DFT results

[HSE12s] ordered Ta0.5Nb0.5W [Pm, no. 6], on the lattice of TaW2Mo: calculated electronic band gap = 0.00 eV
[OFR2] MoVP2 [Pmm2, no. 25], 1 + 1 superlattice: calculated electronic band gap = 0.00 eV
[PBEsol] Zn2P [Fm-3m, no. 225]: calculated electronic band gap = 0.00 eV
[LDA] ordered Ga0.5Al0.5P0.75As0.25 [P3m1, no. 156]: calculated electronic band gap = 1.08 eV
[PBEsol] HfBaSb2 [R-3m, no. 166], on the lattice of BaHfAs2: calculated electronic band gap = 0.00 eV
[HSE06] PtRuCaSi2 [I-4m2, no. 119]: calculated electronic band gap = 0.00 eV
[GW (G0W0 from r2SCAN)] K2TlPO4 [Imm2]: calculated electronic band gap = 5.86 eV
[HSE06] Pt3Cs2Se4 [Fmmm, no. 69]: calculated electronic band gap = 2.27 eV
[PBEsol+D3(BJ)] 3C-AlN, +3% uniaxial strain along [001]: calculated electronic band gap = 3.05 eV [observed: unstrained AlN (zinc blende, F-43m): band gap = 5.34 eV (indirect)]
[evGW@r2SCAN] Zn2MgO3 [I4/mmm, no. 139], at 6 GPa (remark: doubtful: differences from other cells or methods may come from unequal k-meshes, smearings or other settings): calculated electronic band gap = 4.73 eV [observed: Zn2MgO3 (alloy, P63mc): band gap = 3.99 eV (film, optical transmission)]
[r2SCAN] ZnSi [Pnma, no. 62]: calculated electronic band gap = 0.00 eV
[r2SCAN] VNbTa [Imma, no. 74]: calculated electronic band gap = 0.00 eV